| Crystal | Space group | Case | Functional | Remark | Result | experimental value |
|---|---|---|---|---|---|---|
| GeTe | R-3m | sheet, 1 layer | rVV10 | - | electron affinity 4.19 eV | GeTe (R3m): electron affinity 4.2 eV (2e+20 carriers per cm³, from Al-Al2O3-GeTe junction, tunnelling) |
| SrPtIn2 | P21/m | - | GGA-PBEsol | - | atomic volume 23.9 Å^3/atom | - |
| Zr2Ni4ZnAl | P-3m1 | (10-10) surface, 3.5 Å thick film | HSE | doubtful: it includes the strain energy of another functional's geometry | specific surface energy 2.43 J/m2 | - |
| MgHfFe4 | F-43m | neutral Fe-on-Hf antisite, 24-atom supercell, referenced to the pure elements | optB86b-vdW | doubtful: it includes the strain energy of another functional's geometry | formation energy E_f 1.90 eV | - |
| chalcopyrite ZnSnAs2 | I-42d | Cd substituting for Zn, 1 in 8 | GW (G0W0 from HSE06) | - | calculated largest gap near EF 0.599 eV; calculated energy gap between occupied and unoccupied states 0.599 eV | undoped ZnSnAs2 (I-42d): band gap 0.7 eV |
| ScZrFeSi2 | C2/m | - | HSE | - | atomic volume 15.8 Å^3/atom | - |
| BaPdZn2 | Cmcm | - | r²SCAN | - | atomic volume 23.4 Å^3/atom | - |
| AgCuAl2S4 | I-42m | (100) surface, 8.0 Å film | r2SCAN+D3(BJ)-ATM | - | electron affinity 4.88 eV | - |
| YPo | Fm-3m | - | GGA-PBEsol | - | atomic volume 30.6 Å^3/atom | volume 30.53 Å³/atom (diffraction) |
| ZrAsS | C2/m | neutral Zr vacancy, 30-site supercell | r2SCAN+SOC | - | electronic density of states near the Fermi level (within about 0.4 eV) 0.259 states/eV per atom | - |
| Cd4SnS5 | I4/mmm | (0 0 1) surface, 13.6 Å thick film | GGA-PBEsol | - | electronic density of states near the Fermi level (within about 0.2 eV) 0.167 states/eV per atom | - |
| TaCo2B4 | Immm | (001) surface, 18.5 Å film | HSE | - | electronic density of states near the Fermi level (within about 0.2 eV) 0.270 states/eV per atom | - |
| TiNbCAs | P-6m2 | (11-20) surface, 8.1 Å thick film | rMS-RPBEl | doubtful: it includes the strain energy of another functional's geometry | specific surface energy 2.23 J/m2 | - |
| Cs2IrCl4Br2 | I4/mmm | - | r²SCAN | - | atomic volume 31.4 Å^3/atom | - |
| BaYZn2Ge2 | P-3m1 | (11-20) surface, 4.2 Å thick film | r2SCAN+SOC | - | workfunction 3.21 eV | - |
| ZrIn3 | I4/mmm | (1 0 0) surface, 10.6 Å thick film | r2SCAN+SOC | - | workfunction 4.23 eV | - |
| NiIn2Te4 | I-4 | Cu-on-Ni substitution, 1/5 substitution | PBEsol+DMFT | - | largest paramagnetic-state d-shell local moment at long times 0.490 Bohr magnetons; largest instantaneous d-electron local moment 1.048 Bohr magnetons | - |
| ScAuIn | P-62m | (10-10) surface, 17.6 Å thick film | GGA-PBEsol | - | electronic density of states near the Fermi level (within about 0.2 eV) 0.611 states/eV per atom | - |
| ordered FrNa1.5Li0.5P | Pm | - | r²SCAN | - | atomic volume 31.1 Å^3/atom | - |
| NiHfAs2 | Pnma | - | optB88-vdW | - | electronic density of states near the Fermi level (within about 0.4 eV) 0.489 states/eV per atom | - |
| wurtzite manganese monotelluride | - | (11-20) surface, 4.4 Å thick film | GGA-PBEsol | not the ground state | largest on-site spin moment 4.337 Bohr magnetons | - |
| Sr2PtCu3Ge4 | C222 | Bi-on-Ge substitution (site 3 of 3), 1/12 substitution | r2SCAN+SOC | - | electronic density of states near the Fermi level (within about 0.4 eV) 0.398 states/eV per atom | - |
| BaCa2Sn | Cmcm | (0 0 1) surface, 18.0 Å thick film | PET-OMAD-S (machine-learned potential) | - | specific surface energy 0.48 J/m2 | - |
| CsAgPbF6 | P312 | neutral Li interstitial, 27-site supercell | r²SCAN | - | largest on-site spin moment 0.196 Bohr magnetons | - |